## HfSTe (space group R-3m), at 2 GPa
rev-vdW-DF2 results
average DOS within approximately ±0.2 eV of the Fermi level: 0.275 states/eV per atom

## MoP2 (space group Cmc21), at 3 GPa
DFT-HSE06 results
average DOS within approximately ±0.2 eV of the Fermi level: 0.114 states/eV per atom

## AuHf3N (space group Pm-3m, cubic), (110)-plane biaxial strain: -1%
DFT-r2SCAN results
average DOS within approximately ±0.2 eV of the Fermi level: 0.499 states/eV per atom
energy difference ΔE with respect to the unstrained lattice: 3.204 meV per atom
average of the two in-plane principal stresses (tension taken as positive): -3.226 GPa

## Ba2ZrTaO6 (space group Fm-3m)
HSEsol+SOC results
average DOS within approximately ±0.2 eV of the Fermi level: 0.172 states/eV per atom

## TiMnCo4 (space group F-43m)
DFT (LDA) results
average DOS within approximately ±0.2 eV of the Fermi level: 1.297 states/eV per atom
spin polarisation near the Fermi level: -26.68 %
largest on-site spin moment: 2.963 μB
E_MCA (positive: easy axis, negative: easy plane): 0.000 meV per atom
magnetocrystalline anisotropy constant K (K > 0 for an easy axis): 0.000 MJ/m³
orbital moment of the most magnetic element: 0.037 μB

## ScTiFe2C (space group P4/mmm), on the lattice of ScMnFe2C
DFT-PBEsol results
remark: doubtful
average DOS within approximately ±0.2 eV of the Fermi level: 0.887 states/eV per atom
largest on-site spin moment: 0.000 μB

## corundum-type V2O3 (space group R-3c), +3% uniaxial strain along [11-20], other dimensions held
DFT-PBEsol results
average DOS within approximately ±0.2 eV of the Fermi level: 0.336 states/eV per atom
spin polarisation near the Fermi level: 41.29 %
largest on-site spin moment: 1.032 μB
expt.: unstrained V2O3 (R-3c): ordered moment = 1.2 μB (for V)

## D019 Fe3Ga (space group P63/mmc), spins up-up-down
DFT-PBEsol results
average DOS within approximately ±0.2 eV of the Fermi level: 1.353 states/eV per atom
spin polarisation near the Fermi level: 3.80 %
largest on-site spin moment: 2.025 μB
total energy with respect to the ferromagnetically initialised state: 196.1 meV per Fe atom
expt.: Fe3Ga (Fm-3m): ordered moment = 1.7 μB (for Fe)

## In2Ga2Co3 (space group R-3m, rhombohedral), (10-10)-plane biaxial strain: -1.5%
DFT-r2SCAN results
average DOS within approximately ±0.2 eV of the Fermi level: 0.812 states/eV per atom
energy difference ΔE with respect to the unstrained lattice: 4.756 meV per atom
average of the two in-plane principal stresses (tension taken as positive): -3.275 GPa

## NbTiSi2As2 (space group P4mm, tetragonal)
TM results
average DOS within approximately ±0.2 eV of the Fermi level: 0.297 states/eV per atom

## Ga3Co4Mn (space group P4/mmm, tetragonal)
SOGGA11 results
average DOS within approximately ±0.2 eV of the Fermi level: 0.638 states/eV per atom
spin polarisation near the Fermi level: 43.00 %
largest on-site spin moment: 2.916 μB

## V2WHfSi4 (space group Pmm2, orthorhombic)
DFT (LDA) results
average DOS within approximately ±0.2 eV of the Fermi level: 0.670 states/eV per atom